Computed values

[MS2] Ta3As5 in P4/mmm: electronic DOS in a window of about ±0.2 eV centered on the Fermi energy = 0.705 states/eV per atom
[MACE-MPA-0+D3(BJ) (machine-learned potential)] BiPrTe2Cl2 in P4mm, #99: volume per atom = 27.8 A^3/atom
[r²SCAN] cubic PbTiO3 in Pm-3m, started as Pmmm: formation energy = -2.56 eV atom⁻¹; vs lab value: PbTiO3 (P4mm): formation enthalpy = -1194 kJ/mol, or -2.476 eV/atom (298 K, Kubaschewski's thermochemical tables)
[r²SCAN] Ti2WHfO8 in Cmmm, #65: a-axis lattice constant = 6.607 Å, length of lattice vector b = 6.670 Å, lattice parameter c = 6.099 Å, theoretical density = 7.242 g/cc, mean nearest-neighbour (NN) spacing = 1.982 Å, min. O–1NN distance = 1.965 Å
[GGA-PBE] TiNiSi in F-43m (remark: without LO-TO splitting): top zone-centre optical mode = 328 1/cm
[GGA-PBEsol] Ga3As2Sb in I-4m2, #119: C44 = 46.17 GPa, VRH Poisson's ratio = 0.249, Vickers hardness (empirical model) = 5.583 GPa, longitudinal acoustic velocity (polycrystalline average) = 4.523 km/s, transverse wave speed cT in a polycrystalline solid = 2.615 km/s, elastic Debye temperature θD = 297.1 K
[MACE-MPA-0 (machine-learned potential)] w-BAs, +2.4% equibiaxial strain in (0001), other strain components zero: ΔE vs. the undeformed cell = 18.91 meV per atom, average in-plane normal stress (+ tensile, − compressive) = 8.631 GPa
[HSE06@PBE] ordered In0.5Ga0.5Se in P-3m1, #164: calculated minimum direct band gap = 1.072 eV
[DFT-LDA] SnGeTe2 in R-3m, +0.8% biaxial strain in the (0001) plane (remark: doubtful: the gap is so narrow that the bands may be crossed or inverted): calculated minimum direct band gap = 0.177 eV
[PET-OMat-S (machine-learned potential)] rock-salt CaS in Fm-3m, +2.4% biaxial strain in the (111) plane, other dimensions held (remark: without LO-TO splitting): top zone-centre optical mode = 194 1/cm; vs lab value: unstrained CaS (Fm-3m): highest zone-centre phonon = 232 cm⁻¹ (infrared spectroscopy)
[WC] ZrTiN2 in P4/mmm: electronic DOS in a window of about ±0.2 eV centered on the Fermi energy = 0.431 states/eV per atom, Fermi velocity averaged over the Fermi surface = 7.068 10⁵ m/s
[r²SCAN] Ca2H3NO6 in P-62m, #189 (remark: doubtful: the cell is unstable against strain in DFT): C44 = 5.52 GPa, VRH Poisson's ratio = 0.389
[PET-MAD-S 1.6 (machine-learned potential)] NbTa2N3 in P-62m, #189: volume per atom = 11.4 A^3/atom
[optB88-vdW] ordered TlBr0.5Cl0.5 in P4/mmm, #123: calculated energy band gap = 1.90 eV
[GGA-PBEsol] LaH2F in P6/mmm, #191, +2% strain applied along the [11-20] axis: ⟨ε⊥⟩ = -0.301 %
[GGA-PBEsol] TiZrCa2O6 in I4/m, #87, at the lattice parameters of Sr2ZrTiO6: mean nearest-neighbour (NN) spacing = 2.095 Å, mean Ca-site bond distance (CN = 12) = 2.842 Å